Within PBEsol, TaNb2HfC4 (P3m1) (remark: without LO-TO splitting) is found to have a highest-frequency Γ mode without LO–TO splitting of 649 cm^-1.
cubic In3BN4 (No. 215) was studied in GFN1-xTB (tight binding) (remark: without LO-TO splitting), where its highest-frequency Γ mode without LO–TO splitting equals 661 cm^-1.
Within PET-MAD-S 1.6 (machine-learned potential), Pt7Al (Fm-3m) (remark: without LO-TO splitting) is found to have a highest-frequency Γ mode without LO–TO splitting of 212 cm^-1.
cubic NaLaOsH6 (No. 216) was studied in PBEsol+D3(BJ) (remark: without LO-TO splitting), where its highest-frequency Γ mode without LO–TO splitting equals 1923 cm^-1.
Within HSE06+D3, trigonal HgB2C8N8 (No. 164) (-1.5% biaxial strain in the (0001) plane) (remark: without LO-TO splitting) is found to have a highest-frequency Γ mode without LO–TO splitting of 2425 cm^-1.
Within HSE06, Ta2W (P4/nmm) (remark: without LO-TO splitting) is found to have a highest-frequency Γ mode without LO–TO splitting of 197 cm^-1.
monoclinic potassium hexabromohafnate (No. 12) (on the lattice of Tl2HfBr6) was studied in r2SCAN (remark: without LO-TO splitting), where its highest-frequency Γ mode without LO–TO splitting equals 204 cm^-1.
Within PET-OMat-S (machine-learned potential), orthorhombic ReCrB2 (No. 38) (remark: without LO-TO splitting) is found to have a highest-frequency Γ mode without LO–TO splitting of 732 cm^-1.
orthorhombic Zr3NiN (No. 63) was studied in PBEsol (remark: without LO-TO splitting), where its highest-frequency Γ mode without LO–TO splitting equals 507 cm^-1.
Within PBEsol, rhombohedral CaCuF6 (No. 148) (-1.6% biaxial strain in the (0001) plane) (remark: without LO-TO splitting) is found to have a highest-frequency Γ mode without LO–TO splitting of 556 cm^-1.
chalcostibite copper antimony disulphide (-0.5% uniaxial strain along [001]) was studied in r2SCAN (remark: without LO-TO splitting), where its highest-frequency Γ mode without LO–TO splitting equals 341 cm^-1. In the lab, CuSbS2 (chalcostibite, Pnma) shows a highest zone-centre phonon of 335 cm⁻¹ (film, Raman).
Within SevenNet-0 (machine-learned potential), monoclinic ScMo5 (No. 12) (+1.5% biaxial strain in the (001) plane, other dimensions held) (remark: without LO-TO splitting) is found to have a highest-frequency Γ mode without LO–TO splitting of 224 cm^-1.
Within PBEsol, zinc-blende magnesium monoxide (remark: without LO-TO splitting) is found to have a highest-frequency Γ mode without LO–TO splitting of 495 cm^-1. As measured, MgO (rocksalt, Fm-3m) has a highest zone-centre phonon of 396.5 cm⁻¹ (single crystal, 295 K, infrared reflectance).
Within PBEsol, In2Au2Sn (P-3m1) (remark: without LO-TO splitting) is found to have a highest-frequency Γ mode without LO–TO splitting of 134 cm^-1.
Within PBEsol, tetragonal Fe6ZnGe (No. 123) (remark: without LO-TO splitting) is found to have a highest-frequency Γ mode without LO–TO splitting of 305 cm^-1.
monoclinic SnSi7 (No. 8) was studied in PET-OMat-S (machine-learned potential) (remark: without LO-TO splitting), where its highest-frequency Γ mode without LO–TO splitting equals 494 cm^-1.
Within Stillinger-Weber (force field), tetragonal Hg5Zn2Te7 (No. 119) (remark: without LO-TO splitting) is found to have a highest-frequency Γ mode without LO–TO splitting of 257 cm^-1.
cubic carbon diselenide (No. 205) was studied in rVV10 (remark: without LO-TO splitting), where its highest-frequency Γ mode without LO–TO splitting equals 1236 cm^-1.
Within PBEsol, monoclinic Al2InGa2As5 (No. 8) (remark: without LO-TO splitting) is found to have a highest-frequency Γ mode without LO–TO splitting of 355 cm^-1.
Within PBEsol, orthorhombic AlSn3Cu2 (No. 42) (remark: without LO-TO splitting) is found to have a highest-frequency Γ mode without LO–TO splitting of 180 cm^-1.
rhombohedral LiTaSe3 (No. 161) was studied in r2SCAN+D3(BJ)-ATM (remark: without LO-TO splitting), where its highest-frequency Γ mode without LO–TO splitting equals 310 cm^-1.
triclinic Al2SeSBr2 (No. 2) was studied in LDA (remark: doubtful: it relaxed to a cell whose proportions differ from the given one's by over 8%; without LO-TO splitting), where its highest-frequency Γ mode without LO–TO splitting equals 487 cm^-1.
monoclinic Ca2AuGa3 (No. 8) (-1.6% uniaxial strain along [001]) was studied in r2SCAN (remark: without LO-TO splitting), where its highest-frequency Γ mode without LO–TO splitting equals 220 cm^-1.
Within HSE06, trigonal V2TiSiC4 (No. 156) (+2.25% uniaxial strain along [0001], other dimensions held) (remark: without LO-TO splitting) is found to have a highest-frequency Γ mode without LO–TO splitting of 738 cm^-1.